Simulation summary

monoclinic MgPb4Se5 [#12], (100) surface, 12.2 Å thick layer; vdW-DF-C09; calculated smallest direct gap: 1.068 eV
Rb3HCl2, (11-20) slab, t_film ≈ 9 Å, surface ∥ parent {110}_cubic; HSEsol; calculated smallest direct gap: 3.638 eV
YbAl2Si2 [P-3m1], (11-20) surface, 4.1 Å film; hybrid DFT (HSE06); calculated smallest direct gap: 1.120 eV
BaAlSnH, (11-20) slab, film thickness ~11 Å, plane indexed on the ordered lattice, F replacing the outermost H atoms; hybrid DFT (HSE06); calculated smallest direct gap: 0.935 eV
orthorhombic MgZnS2 [#62], (010) surface, 5.5 Å thick layer; r2SCAN+D3(BJ)-ATM; calculated smallest direct gap: 2.585 eV
monoclinic CuHgInTe3 [#8], (010) surface, 8.9 Å thick layer; HISS; calculated smallest direct gap: 1.758 eV
ZrPd2O6 [P-31m], (11-20) surface, 7.6 Å film; HISS; calculated smallest direct gap: 2.376 eV
AgCu2PSe4 [I-42m]; DFT (r2SCAN); calculated smallest direct gap: 0.544 eV
HgSe [Pnma], sheet, 3 layers; HSE06+D3; calculated smallest direct gap: 1.179 eV; hole mass (harmonic mean over directions): 0.214 m_e [measured: bulk HgSe (F-43m): band gap = 0.0 eV (zero-gap material)]
orthorhombic Sr2MgBi2 [#36]; TM; calculated smallest direct gap: 0.620 eV
orthorhombic BaAu2SnS4 [#23], (010) surface, 3.8 Å thick layer; HISS; calculated smallest direct gap: 3.566 eV
half-Heusler ThRhSb, (110) surface, 7.0 Å thick layer; HSEsol; calculated smallest direct gap: 0.269 eV
CsBr, (10-10) slab, roughly 13 Å in thickness, outermost Cs sites occupied by K; DFT (r2SCAN); calculated smallest direct gap: 4.659 eV
monoclinic Ba2Cu2Cd2S5 [#12], (100) surface, 19.9 Å thick layer; DFT-PBEsol; calculated smallest direct gap: 1.220 eV [measured: bulk Ba2Cu2Cd2S5 (C2/m): band gap = 2.21 eV (UV-vis diffuse reflectance)]
MgZn4Se4Te [Imm2], (010) surface, 6.1 Å film; SG4; calculated smallest direct gap: 1.535 eV
orthorhombic MgCd2S3 [#71], (010) surface, 10.7 Å thick layer; hybrid DFT (HSE06); calculated smallest direct gap: 2.193 eV
trigonal La2LuScO6 [#156], (11-20) surface, 7.4 Å thick layer; sX-LDA; calculated smallest direct gap: 3.995 eV
wurtzite-derived ZnTiN2, (010) surface, 13.0 Å thick layer; DFT-PBEsol; calculated smallest direct gap: 2.160 eV
tetragonal Al2GeS [#122]; rSCAN; calculated smallest direct gap: 1.815 eV
monoclinic Ga2Se5 [#12], 2D sheet, 1 monolayer; r2SCAN+D3(BJ); calculated smallest direct gap: 1.885 eV
Mg2Cd3STe4 [R3m], (11-20) surface, 8.9 Å film; TM; calculated smallest direct gap: 1.990 eV
rhombohedral RbNaTlBi [#160], (11-20) surface, 7.9 Å thick layer; hybrid DFT (HSE06); calculated smallest direct gap: 0.748 eV
hexagonal RbScTe2 [#194], (11-20) surface, 10.6 Å thick layer; r2SCAN+D3(BJ); calculated smallest direct gap: 1.239 eV
orthorhombic LiSrBi [#62], (100) surface, 8.1 Å thick layer; DFT-PBEsol (remark: doubtful: the cells may differ in a second way, such as a distortion that only some of them made, so their differences needn't come from the stated change); calculated smallest direct gap: 0.354 eV